Calculated properties

(001)-oriented rutile hafnium oxide surface, 4.8 Å film by GGA-PBE -> EA 2.28 eV; vs expt.: HfO2 (phase not stated): electron affinity = 2.7 eV
SnPtSe4, freestanding sheet by HSE06 -> EA 4.54 eV
Ge5SiAsP5 (Cm), sheet, 1 layer by r²SCAN+D3(BJ) (remark: doubtful) -> EA 4.02 eV
Au2WS4 (P-42m), freestanding sheet, 3 layers by LDA -> EA 4.55 eV
zinc-blende ZnSe (F-43m), (110) surface, 4.0 Å film by HSE06@PBE -> EA 3.06 eV; vs expt.: electron affinity = 4.12 eV ((110) face, photoemission ionisation energy minus band gap)
tin dioxide (SnO2) (P42/nmc), (100) surface, 14.4 Å film by LDA -> EA 6.75 eV; vs expt.: SnO2 (P42/mnm): electron affinity = 4.8 eV
zinc oxide (ZnO) (F-43m), (110) surface, 8.0 Å film by LDA -> EA 5.05 eV; vs expt.: ZnO (P63mc): electron affinity = 4.42 eV (photoemission ionisation energy minus band gap)
(10-10)-oriented Mg3Zn2CdO6 surface (P31m), 10.0 Å film by GGA-PBEsol -> EA 4.18 eV
(11-20)-oriented Hg3SeTe2 surface (P3m1), 4.5 Å film by LDA -> EA 3.68 eV
(010)-oriented InAl3As4 surface (Cm), 6.1 Å film by HSE06@PBE -> EA 4.71 eV
(0001)-oriented A-type scandium oxide surface, 11.1 Å film by GGA-PBE -> EA 3.12 eV
(11-20)-oriented InAlN2 surface (P3m1), 8.3 Å film by GGA-PBEsol -> EA 4.35 eV
rock-salt YN (Fm-3m), (110) surface, 6.9 Å film by GGA-PBE -> EA 1.90 eV
C2Si (P3m1), (11-20) surface, 8.8 Å film by GGA-PBEsol -> EA 4.89 eV
cadmium germanium nitride (CdGeN2) (P3m1), (11-20) surface, 8.2 Å film by GGA-PBEsol -> EA 4.95 eV
LaCuO2, (11-20)-oriented film, about 8 Å thick, with In for the outermost La by PBEsol+D3(BJ) -> EA 3.75 eV